{"compound": "SbTe2Se3", "space_group": "Pm, no. 6", "method": "LDA", "atomic volume [Å³/atom]": 26.5}
{"compound": "WMo3Se8", "space_group": "P-6m2", "system": "-0.75% uniaxial strain along [11-20]", "method": "PET-OMAD-S+D3(BJ) (machine-learned potential)", "atomic volume [Å³/atom]": 18.6}
{"compound": "Zn2AuLaSi", "space_group": "Imm2, no. 44", "method": "PBEsol", "atomic volume [Å³/atom]": 18.8}
{"compound": "Ga4AlBN2As4", "space_group": "Cm", "method": "PET-OMat-S (machine-learned potential)", "atomic volume [Å³/atom]": 17.8}
{"compound": "ordered Ba0.5Ca0.5NiRuGe2", "space_group": "C222, no. 21", "method": "MACE-MPA-0 (machine-learned potential)", "atomic volume [Å³/atom]": 19.2}
{"compound": "CuCdPbMgTe4", "space_group": "P2/m, no. 10", "method": "PBEsol", "atomic volume [Å³/atom]": 27.3}
{"compound": "InLaTe2", "space_group": "R3m, no. 160", "method": "PBEsol", "atomic volume [Å³/atom]": 35.8}
{"compound": "YRhTe", "space_group": "F-43m", "system": "-0.8% biaxial strain in the (111) plane", "method": "LDA", "atomic volume [Å³/atom]": 21.5}
{"compound": "Ag3PO4", "space_group": "R3c, no. 161", "lab value": "Ag3PO4 (P-43n): volume = 13.68 Å³/atom (diffraction)", "method": "MACE-MPA-0 (machine-learned potential)", "atomic volume [Å³/atom]": 14.5}
{"compound": "Hf3Se5Te", "space_group": "P3m1, no. 156", "method": "rVV10", "atomic volume [Å³/atom]": 26.7}
{"compound": "GaLu3O6", "space_group": "Cmc2_1, no. 36", "system": "P = 12 GPa", "method": "CHGNet 0.3.0+D3(BJ) (machine-learned potential)", "atomic volume [Å³/atom]": 11.6}
{"compound": "Sb4GaP4As", "space_group": "Imm2, no. 44", "method": "PBEsol", "atomic volume [Å³/atom]": 25.9}
{"compound": "Zn3BeSe2Te2", "space_group": "Pmm2, no. 25", "method": "PBEsol", "atomic volume [Å³/atom]": 23.6}
{"compound": "V2WRu", "space_group": "Fm-3m", "system": "at 3 GPa", "method": "PBEsol", "atomic volume [Å³/atom]": 13.5}
{"compound": "Al2CaO4", "space_group": "P2_1/m, no. 11", "system": "-2.4% [100] uniaxial strain", "lab value": "unstrained Al2CaO4 (P21/c): volume = 12.76 Å³/atom (diffraction)", "method": "r2SCAN", "atomic volume [Å³/atom]": 10.2}
{"compound": "GaZnMg4", "space_group": "I422, no. 97", "method": "vdW-DF3-opt1", "atomic volume [Å³/atom]": 19.6}
{"compound": "Be2CdZn3Se6", "space_group": "P3m1", "method": "PBEsol", "atomic volume [Å³/atom]": 21.4}
{"compound": "TlSb2O4Br", "space_group": "P4/mmm, no. 123", "method": "r2SCAN", "atomic volume [Å³/atom]": 16.4}
{"compound": "PtGdInGe2", "space_group": "I-4m2, no. 119", "method": "HSE06", "atomic volume [Å³/atom]": 20.1}
{"compound": "PtTeSe", "space_group": "P3m1", "method": "WC", "remark": "doubtful: it relaxed to a cell whose proportions differ from the given one's by over 8%", "atomic volume [Å³/atom]": 21.9}
{"compound": "CuBiSeTe", "space_group": "R-3m, no. 166", "method": "PBEsol", "atomic volume [Å³/atom]": 26.4}
{"compound": "K3NaMoWO8", "space_group": "P3m1", "system": "-0.5% uniaxial strain along [11-20]", "method": "PBEsol", "atomic volume [Å³/atom]": 17.0}
{"compound": "SrO2", "space_group": "Immm, no. 71", "lab value": "SrO2 (I4/mmm): volume = 13.76 Å³/atom (diffraction)", "method": "r2SCAN", "atomic volume [Å³/atom]": 15.3}
{"compound": "ordered In0.25Al0.75P0.75Sb0.25", "space_group": "P3m1, no. 156", "method": "r2SCAN+rVV10", "atomic volume [Å³/atom]": 23.7}